| Formula | Symmetry | System | Functional | Remark | Result | experimental value |
|---|---|---|---|---|---|---|
| tungsten dinitride | P6_3/mmc, hexagonal | - | GW (G0W0 from PBE) | - | computed E_gap 1.67 eV | - |
| NiCoTe2 | P-3m1, trigonal | +2% uniaxial deformation along [0001] | DFT (PBE) | - | mean atomic volume 18.2 Å³ per atom | - |
| SnSi3 | Pmn2_1, orthorhombic | +3.6% [010]/[100] shear strain | WC | doubtful: the gap is so narrow that the bands may be crossed or inverted | computed E_gap 0.10 eV | - |
| Al2CoRu | P4/mmm, tetragonal | P = 9 GPa | DFT (PBEsol) | without LO-TO splitting | ω_max(Γ) 414 cm^-1 | - |
| NiOs3Sb3As5 | Pm, monoclinic | - | DFT (PBE) | - | mean atomic volume 19.0 Å³ per atom | - |
| HfGa2BaO6 | I-42m, tetragonal | - | DFT (PBEsol) | - | ΔE_f -2.42 eV atom⁻¹ | - |
| ZrEuGeO5 | P-1, triclinic | - | PBE+U | - | ΔE_f -3.17 eV atom⁻¹ | - |
| Al3GaN4 | C2/m, monoclinic | ε_biax = +1% in the (001) plane | SevenNet-0+D3(BJ) (machine-learned potential) | - | E_strain 2.447 meV per atom; ⟨σ_∥⟩ (tension positive) 3.863 GPa | - |
| NiPt3Si4 | Cmc2_1, orthorhombic | ε_biax = -3% in the (001) plane | DFT (LDA) | - | density of electronic states g(E) within roughly 0.4 eV on either side of the Fermi level 0.267 states/eV per atom | - |
| GeSi2N4 | Cc, monoclinic | - | DFT (PBE) | - | smallest first-neighbour distance of germanium 1.843 Å; d_max from Ge to its first coordination shell 1.870 Å | - |
| rhombohedral barium titanium oxide | - | ε_biax = -1.2% in the (0001) plane | DFT (PBE) | without LO-TO splitting | ω_max(Γ) 540 cm^-1 | unstrained BaTiO3 (R3m): highest zone-centre phonon 522 cm⁻¹ (single crystal, Raman scattering) |
| SnZnCu2O4 | P-3m1, trigonal | ε_biax = +0.75% in the (0001) plane | rigid-ion Morse (force field) | - | E_strain 1.027 meV per atom; ⟨σ_∥⟩ (tension positive) 1.635 GPa | - |
| BiCoAgO4 | R-3, rhombohedral | - | PBE+U | - | net magnetization 0.00 μB/atom | - |
| AlGaBN3 | P3m1, trigonal | P = 6 GPa | DFT (PBEsol) | - | conduction-band effective mass 0.39 m₀ | - |
| SnSi7 | Pm, monoclinic | - | DFT (LDA) | doubtful: it includes the strain energy of another functional's geometry | ΔE_f 0.07 eV atom⁻¹ | - |
| TiZrH2 | Pmmm, orthorhombic | - | SevenNet-0 (machine-learned potential) | - | frequency of the lowest Γ-point optical mode (negative values denote imaginary frequencies) 98.94 cm^-1 | - |